First-principles data

Task: estimate the DFT-PBEsol result for the (100) face of Ti3MoN2 (titanium molybdenum nitride) (#44) (4.2 Å film).
Answer: work function 3.4 eV

Task: estimate the DFT-PBE result for a (11-20) film of AlCu (about 10 Å thick, with Sn for the outermost Al).
Answer: work function 4.2 eV

Q: What does DFT-PBE give for the (001) face of Nb-W compound NbW (#11) (5.3 Å film)?
A: The work function is 3.8 eV.

Q: What does DFT-PBEsol give for the (100) face of Fe-Ni compound Fe3Ni2 (#12) (5.8 Å film)?
A: The work function is 4.4 eV.

Task: estimate the DFT-PBEsol result for the (11-20) face of Fe-Mo compound FeMo2 (#164) (8.7 Å film).
Answer: work function 4.8 eV

Task: estimate the DFT (LDA) result for the (11-20) face of WC-type MoN (#187) (5.7 Å film).
Answer: work function 4.5 eV
When MoN (phase not stated) is measured, the work function is 5.33 eV (capacitor top electrode material).

Q: What does DFT (LDA) give for a (110) film of NaBi (about 14 Å thick ({100} on the underlying cubic axes), with Cd for the outermost Na)?
A: The work function is 4.5 eV.

Q: What does DFT-r2SCAN give for the (11-20) face of Ce2NAs (#166) (3.8 Å film)?
A: The work function is 2.4 eV.

Task: estimate the PBE+D3(BJ) result for a two-dimensional crystal of CuGaI4 (copper gallium iodide) (#12) (3 layers).
Answer: work function 5.0 eV

Q: What does DFT-PBE give for the (110) surface of Al (Fm-3m) (4.3 Å film)?
A: The work function is 4.2 eV.
Measurements on it find a work function of 4.35 eV (single crystal, (110) face, clean surface).

Q: What does DFT-PBEsol give for the (10-10) face of hcp Y (6.2 Å film)?
A: The work function is 3.3 eV.
In experiments on Y (P63/mmc), the work function is 3.1 eV (photoelectric measurement).

Q: What does r2SCAN+rVV10 give for the (10-10) face of TaNb2N3 (tantalum niobium nitride) (#189) (4.5 Å film)?
A: The work function is 4.2 eV.

Task: estimate the DFT-PBE result for the (100) face of Ba2TiMnSb4 (barium titanium manganese antimonide) (#119) (11.1 Å film) (remark: doubtful).
Answer: work function 3.7 eV

Task: estimate the DFT-PBEsol result for the (010) face of PtNiGeSi (#11) (3.5 Å film) (remark: doubtful).
Answer: work function 4.5 eV

Task: estimate the optB88-vdW result for the (110) face of ordered Ta0.5Nb0.5C (#123) (4.5 Å film).
Answer: work function 3.8 eV

Task: estimate the DFT-PBEsol result for the (11-20) surface of HfTaN2 (P-6m2) (6.0 Å film).
Answer: work function 4.1 eV

Q: What does DFT-PBE give for the (100) face of LaScTe (lanthanum scandium telluride) (#129) (6.7 Å film)?
A: The work function is 3.0 eV.

Q: What does DFT (LDA) give for the (001) face of fcc Zr (8.9 Å film)?
A: The work function is 4.3 eV.
In experiments on Zr (P63/mmc), the work function is 4.1 eV (thermionic emission).

Q: What does DFT-r2SCAN give for the (100) face of Ti4CN (#119) (8.3 Å film)?
A: The work function is 3.5 eV.

Task: estimate the DFT-PBE result for the (001) face of Pd3B (palladium boride) (#62) (7.2 Å film).
Answer: work function 4.8 eV

Task: estimate the DFT-PBE result for the (10-10) face of WN (tungsten nitride) (#186) (7.5 Å film).
Answer: work function 4.4 eV
When WN (phase not stated) is measured, the work function is 5 eV (capacitor top electrode material).

Task: estimate the r2SCAN+rVV10 result for the (111) surface of L12 Fe3Pd (Pm-3m) (6.4 Å film).
Answer: work function 4.8 eV

Task: estimate the DFT-PBE result for the (11-20) face of Co-Au-In-Al compound CoAuIn2Al2 (#166) (4.2 Å film).
Answer: work function 4.1 eV

Task: estimate the DFT-PBEsol result for the (001) face of TiGeSi (#15) (6.5 Å film).
Answer: work function 4.0 eV

Q: What does DFT-PBEsol give for the (010) face of Mn-Fe-Co compound Mn2FeCo (#71) (3.9 Å film) (remark: doubtful)?
A: The work function is 4.8 eV.

Q: What does DFT-PBE give for the (111) face of Sr2CoH6 (strontium cobalt hydride) (#225) (8.6 Å film)?
A: The work function is 1.3 eV.

Task: estimate the optB88-vdW result for the (100) face of Ti2CN (#59) (6.0 Å film).
Answer: work function 3.9 eV

Q: What does SCAN give for P substituting for S (next to 1 Sn and 2 Zr) in a sheet of ZrSn2S6 (16.7% P)?
A: The work function is 6.6 eV.

Task: estimate the LAK result for the (010) face of PtPdTe4 (platinum palladium telluride) (#14) (9.9 Å film).
Answer: work function 4.4 eV

Task: estimate the PW91 result for the (10-10) face of Bi-Pd compound BiPd (#194) (11.1 Å film).
Answer: work function 4.2 eV

Task: estimate the rev-vdW-DF2 result for a two-dimensional crystal of HfSeTe (#156) (2 layers) (remark: doubtful).
Answer: work function 5.1 eV

Task: estimate the DFT-r2SCAN result for a film, in (110) orientation, of Li (about 11 Å thick, with Sc for the outermost Li).
Answer: work function 3.2 eV